First-principles data

Ru2CoNiSi8 (P2/m)
functional: PET-OMat-S (machine-learned potential)
lowest ω_opt(Γ) (< 0 if imaginary): -117.3 cm⁻¹

trigonal AlIn2PSb2 (#156)
functional: MACE-MPA-0 (machine-learned potential)
lowest ω_opt(Γ) (< 0 if imaginary): 35.32 cm⁻¹

rhombohedral ordered Ge0.75Si0.25 (#160), sheared by +2.4% between the [0001] and [11-20] axes
functional: PET-OMat-S (machine-learned potential)
lowest ω_opt(Γ) (< 0 if imaginary): 65.25 cm⁻¹

rhombohedral ordered Hf0.5Zr0.5C (#166), -1% (0001) biaxial strain
functional: PBE
lowest ω_opt(Γ) (< 0 if imaginary): 161.1 cm⁻¹

PdFe2 (P63/mmc)
functional: EAM (force field)
lowest ω_opt(Γ) (< 0 if imaginary): -118.4 cm⁻¹

α-GeTe (#160), +0.8% (11-20) biaxial strain
functional: CHGNet 0.3.0 (machine-learned potential)
lowest ω_opt(Γ) (< 0 if imaginary): 39.22 cm⁻¹

Al5PAs2Sb2 (R3m)
functional: LDA
lowest ω_opt(Γ) (< 0 if imaginary): 40.32 cm⁻¹

monoclinic SnZnN2 (#14)
functional: LDA
lowest ω_opt(Γ) (< 0 if imaginary): 75.51 cm⁻¹

orthorhombic ordered Sn0.5Si0.5O2 (#65), +1% [001] uniaxial strain
functional: PBE
lowest ω_opt(Γ) (< 0 if imaginary): 145.3 cm⁻¹
average high-frequency dielectric constant: 4.188

trigonal ordered In0.5Ga0.5Sb (#156), sheared by +4.5% between the [11-20] and [1-100] axes
functional: r²SCAN
lowest ω_opt(Γ) (< 0 if imaginary): 33.88 cm⁻¹

orthorhombic ordered Sn0.3Si0.7 (#44)
functional: SevenNet-0 (machine-learned potential)
lowest ω_opt(Γ) (< 0 if imaginary): 64.09 cm⁻¹

BiLuO3 (P3m1)
functional: MACE-MPA-0 (machine-learned potential)
lowest ω_opt(Γ) (< 0 if imaginary): 74.52 cm⁻¹

hexagonal BiMg3PAs2 (#187), under 1.5 GPa pressure
functional: PET-OMAD-S+D3(BJ) (machine-learned potential)
lowest ω_opt(Γ) (< 0 if imaginary): -40.41 cm⁻¹

tetragonal CdGeO2 (#99)
functional: rev-vdW-DF2
lowest ω_opt(Γ) (< 0 if imaginary): 77.72 cm⁻¹

H2ZnO2, atomically thin sheet, biaxially strained in plane by +2%
functional: r²SCAN
lowest ω_opt(Γ) (< 0 if imaginary): 220.4 cm⁻¹

tetragonal Ge2Si (#119), +2% (001) biaxial strain
functional: r²SCAN
lowest ω_opt(Γ) (< 0 if imaginary): 93.68 cm⁻¹

c-BN, +1% (001) biaxial strain
functional: CHGNet 0.3.0 (machine-learned potential)
lowest ω_opt(Γ) (< 0 if imaginary): 752.4 cm⁻¹

tetragonal NiTi2Si (#119)
functional: PET-OMat-S (machine-learned potential)
lowest ω_opt(Γ) (< 0 if imaginary): 69.75 cm⁻¹

tetragonal SnPbBa2O6 (#123)
functional: MACE-MPA-0 (machine-learned potential)
lowest ω_opt(Γ) (< 0 if imaginary): 69.21 cm⁻¹

α-Ti (#194)
functional: PET-OMAD-S (machine-learned potential)
lowest ω_opt(Γ) (< 0 if imaginary): 135.9 cm⁻¹

CaMg4La (F-43m)
functional: MACE-MPA-0 (machine-learned potential)
lowest ω_opt(Γ) (< 0 if imaginary): 98.95 cm⁻¹

tetragonal GaRhMn2 (#123)
functional: PET-OMat-S (machine-learned potential)
lowest ω_opt(Γ) (< 0 if imaginary): 145.2 cm⁻¹

wurtzite InP (#186), under 1.5 GPa pressure
functional: PET-MAD-S 1.6 (machine-learned potential)
lowest ω_opt(Γ) (< 0 if imaginary): 51.66 cm⁻¹

orthorhombic TiWO4 (#65)
functional: CHGNet 0.3.0 (machine-learned potential)
remark: doubtful: it relaxed to a cell whose proportions differ from the given one's by over 8%
lowest ω_opt(Γ) (< 0 if imaginary): -186.0 cm⁻¹

Sb2SeTe2, sheet
functional: PET-MAD-S 1.6 (machine-learned potential)
lowest ω_opt(Γ) (< 0 if imaginary): 41.28 cm⁻¹

cubic ZnRbF3, sheared by +1.5% between the [110] and [001] axes
functional: PBEsol
lowest ω_opt(Γ) (< 0 if imaginary): 113.5 cm⁻¹
average high-frequency dielectric constant: 2.545
long-wavelength refractive index n∞ averaged over polarisation directions: 1.595
lab value: unstrained ZnRbF3 (Pm-3m): refractive index 1.508 (powder, at 589 nm, grain immersion)

tetragonal TiZr2SiO8 (#119)
functional: PBE
lowest ω_opt(Γ) (< 0 if imaginary): 119.6 cm⁻¹
average high-frequency dielectric constant: 4.696

hexagonal Sn3Ag (#187)
functional: MACE-MPA-0 (machine-learned potential)
lowest ω_opt(Γ) (< 0 if imaginary): 13.71 cm⁻¹

trigonal Mo2W2S5Se3 (#156), +2.4% (0001) biaxial strain
functional: GFN1-xTB (tight binding)
remark: doubtful: it relaxed to a cell whose proportions differ from the given one's by over 8%
lowest ω_opt(Γ) (< 0 if imaginary): 13.18 cm⁻¹

rhombohedral TiCs2Cl3Br3 (#160)
functional: PBEsol
lowest ω_opt(Γ) (< 0 if imaginary): 39.05 cm⁻¹
average high-frequency dielectric constant: 3.690

orthorhombic NbMnO4 (#65)
functional: PET-OMat-S (machine-learned potential)
remark: not the ground state
lowest ω_opt(Γ) (< 0 if imaginary): -59.67 cm⁻¹

tetragonal GeZrO4 (#115)
functional: PBEsol
lowest ω_opt(Γ) (< 0 if imaginary): -79.03 cm⁻¹